Li2MgSnS4 (I-4) | HSE06 hybrid DFT | theoretical E_g^dir: 3.62 eV | theoretical band gap including spin-orbit coupling: 3.60 eV
As2 Ba1 O6 (No. 162) | HSE06 hybrid DFT | theoretical E_g^dir: 5.76 eV
LiNb3O8 (P21/c) | HSE06 hybrid DFT | theoretical E_g^dir: 4.78 eV | ρ: 5.00 g/cm^3 | E_hull (compound itself excluded from the hull): -4 meV/atom [lab value: band gap = 3.71 eV (powder, diffuse reflectance)]
Be1 Ca1 O2 (No. 122) | HSE06 hybrid DFT | theoretical E_g^dir: 6.74 eV
F6 Ni1 Ru1 (No. 148) | HSE06 hybrid DFT | theoretical E_g^dir: 2.46 eV
Br2 Pb2 Te1 (No. 12) | HSEsol | theoretical E_g^dir: 2.17 eV | theoretical band gap including spin-orbit coupling: 1.39 eV | ρ: 6.38 g/cm^3 | E_hull (compound itself excluded from the hull): 77 meV/atom
Mg1 S4 Sc2 (No. 227) | HSE06 hybrid DFT | theoretical E_g^dir: 2.63 eV [lab value: band gap = 3.0 eV (powder, 300 K, optical)]
Bi2 O5 S1 (No. 39) | HSE06 hybrid DFT | theoretical E_g^dir: 4.04 eV
S2 Tl3 (No. 4) | HSE06 hybrid DFT | theoretical E_g^dir: 1.79 eV
pyroxene-type BiGaO3 | r2SCANh | theoretical E_g^dir: 3.16 eV | theoretical band gap including spin-orbit coupling: 2.91 eV | ρ: 7.85 g/cm^3 | E_hull (compound itself excluded from the hull): 19 meV/atom
SrLaAlO4 (Cmcm) | HSE06 hybrid DFT | theoretical E_g^dir: 4.67 eV | theoretical band gap including spin-orbit coupling: 4.68 eV | ρ: 5.98 g/cm^3 | E_hull (compound itself excluded from the hull): 10 meV/atom [lab value: SrLaAlO4 (tetragonal, I4/mmm): density = 5.93 g/cm³]
Ca2 La1 O6 Ta1 (No. 7) | HSE06 hybrid DFT | theoretical E_g^dir: 5.92 eV